Crystal & Space group & Case & observed & Theory & Remark & Result \\
\hline
Ti3TaO8 & Immm & - & - & SevenNet-l3i5 (machine-learned potential) & - & wavenumber of the lowest-lying optical phonon at the Brillouin zone centre (negative if imaginary) 79.58 1/cm \\
CuScI$_3$Br & Cm & - & - & optB88-vdW & doubtful: it includes the strain energy of another functional's geometry & formation energy -1.28 eV atom⁻¹ \\
Rb2PbCdCl6 & P4/mmm & - & - & GGA-PBE & - & V/N 34.1 Å3/atom \\
SnMoSe$_4$ & P$\bar{3}$m1 & - & - & rev-vdW-DF2 & - & V/N 23.1 Å3/atom \\
MoNbAg2Al4 & Pmm2 & -2.4% biaxial strain in the (100) plane & - & GGA-PBEsol & - & maximum distance from Ag to its first-shell neighbors 2.897 angstrom; ε$_{zz}$ (z normal to the (100) plane) 2.950 % \\
TaHf$_2$WO$_8$ & Cmm2 & - & - & r²SCAN & - & electronic density of states near the Fermi level (within about 0.4 eV) 0.538 states/eV per atom \\
tetragonal tungstia & P4/ncc & - & WO3 (P21/c): formation enthalpy -842.9 kJ/mol & GGA-PBE & - & formation energy -2.17 eV atom⁻¹ \\
CdMn$_4$S$_5$ & R$\bar{3}$m & +1.5% biaxial strain parallel to (0001), zero out-of-plane strain & - & PW91 & - & magnetization M 1.81 Bohr magnetons per atom \\